DFT results

Formula, Symmetry, System, Method, Remark, Result, measured
Cr2 Li3 Mo1 O6, C2/m, -, optB86b-vdW, doubtful, highest spin moment of any atom 2.466 Bohr magnetons, -
Ba2 O9 V3, P21, "under uniaxial strain of +2.25% in the [001] direction, other dimensions fixed", hybrid DFT (HSE06), -, "highest spin moment of any atom 0.782 Bohr magnetons; ΔE vs. the undeformed cell 2.938 meV per atom; σ (uniaxial, tension positive) 2.777 GPa", -
Mg1 O3 V1, Cmcm, -2% strain applied along the [001] axis, HISS, -, "highest spin moment of any atom 0.781 Bohr magnetons; ΔE vs. the undeformed cell 3.994 meV per atom; σ (uniaxial, tension positive) -4.675 GPa", -
F5 Fr2 Rh1, P4/mmm, ε_biax = -2% in the (001) plane, r²SCAN+D3(BJ), -, highest spin moment of any atom 0.000 Bohr magnetons; ΔE vs. the undeformed cell 2.508 meV per atom; average in-plane stress (tensile positive) -0.901 GPa, -
Co1 Ni1 S2, P-4m2, -, HISS, -, highest spin moment of any atom 2.538 Bohr magnetons, -
NaNiO2, P21/c, -, hybrid DFT (HSE06), -, highest spin moment of any atom 0.894 Bohr magnetons, "NaNiO2 (monoclinic Jahn-Teller distorted layered structure, C2/m): ordered moment 1 μB (powder, for Ni, neutron diffraction)"
Ba2 La1 O6 Ru1, R-3, ε_biax = -0.75% in the (0001) plane, DFT (r2SCAN), not the ground state, highest spin moment of any atom 1.816 Bohr magnetons; ΔE vs. the undeformed cell 1.008 meV per atom; average in-plane stress (tensile positive) -1.366 GPa, "unstrained Ba2 La1 O6 Ru1 (P-1): ordered moment 1.96 μB (powder, for Ru, neutron diffraction)"
Ba2 Ir1 O6 Pd1, Fm-3m, at the lattice parameters of Ba2IrNiO6, DFT (LDA), "doubtful: a missing or small moment may come from starting with too little spin, or none", highest spin moment of any atom 0.000 Bohr magnetons, -
Ce1 Cu1 Se1 Te1, R-3m, -, hybrid DFT (HSE06), -, highest spin moment of any atom 0.980 Bohr magnetons, -
Hg1 Mn3 S2 Te2, Cm, -, DFT (PBEsol), -, highest spin moment of any atom 3.963 Bohr magnetons, -
Ba1 Co2 F6, P-31m, -, DFT (r2SCAN), -, highest spin moment of any atom 2.700 Bohr magnetons, -
Cs3 Cu1 F6, P-1, pressurized to 4 GPa, HSE12, -, highest spin moment of any atom 1.351 Bohr magnetons, -